Q: What does LDA give for CsNaPbF6 [P312, No. 149] (remark: doubtful: it includes the strain energy of another functional's geometry)?
A: The formation energy per atom is -2.56 eV/atom.

Task: estimate the SevenNet-0 (machine-learned potential) result for CoPS [Pca2_1, No. 29].
Answer: B0 126 GPa

Task: estimate the GGA-PBEsol result for a (100)-oriented SnGe2 surface [I-4m2, No. 119] (slab thickness 6.3 Å, H-passivated).
Answer: calculated Eg 0.72 eV

Q: What does r²SCAN give for a neutral As vacancy (site 5 of 7) in In4Al4PAs7 [R3m] (48-atom cell) (remark: doubtful: the moment doesn't fit the electron count, so bands are partly filled on this k-mesh)?
A: The total spin magnetic moment of the cell is 0.875 Bohr magnetons and the highest spin moment of any atom is 0.094 Bohr magnetons.

Task: estimate the r²SCAN result for ZnSnPSb [Cc, No. 9].
Answer: unit cell dimension a 8.466 Å, b-axis length 8.480 Å and unit-cell edge length c 7.293 Å

Q: What does HSE give for a thin (010)-oriented layer of Cu3GeO4 (approximately 11 Å thick, indexed in the ordered unit cell, with Se on the outermost O sites) (remark: doubtful)?
A: The work function is 5.07 eV.

Task: estimate the r²SCAN result for the neutral P vacancy (V_P) in cristobalite-type PNO [I2_12_12_1, No. 24] (vs. pure elements, 48 atoms/cell).
Answer: ΔEf 9.15 eV

Task: estimate the SevenNet-0 (machine-learned potential) result for Ca4Pt2Pd [R-3m, No. 166] (remark: without LO-TO splitting).
Answer: highest phonon wavenumber at q = 0 (without LO–TO splitting) 205 cm-1

Task: estimate the PET-OMat-S (machine-learned potential) result for MgY2Se3 [I4/mmm, No. 139].
Answer: average volume per atom 23.2 A^3/atom

Task: estimate the r²SCAN result for Si substituting for Al (next to 9 Al and 3 Ga) in Ag3Ga2Al6 [R-3m] (1 in 24).
Answer: unit cell dimension a 2.920 Å, unit-cell edge length c 73.31 Å, average distance from the dopant site to its 12 nearest neighbors 2.867 Å and atomic volume change ΔΩ/Ω0 -0.186 %

Task: estimate the r2SCAN+D3(BJ) result for bismuthinite (Bi2S3).
Answer: calculated Eg 1.65 eV
Experimentally, Bi2S3 (Pnma) has a band gap of 1.27 eV.

Q: What does optB88-vdW give for a free-standing 2D crystal of Nb2Se3 [P3m1, No. 156] (2-layer slab)?
A: The calculated Eg is 0.00 eV.
As measured, bulk Nb2Se3 (P21/m) has a band gap of 0 eV (a metal, no gap).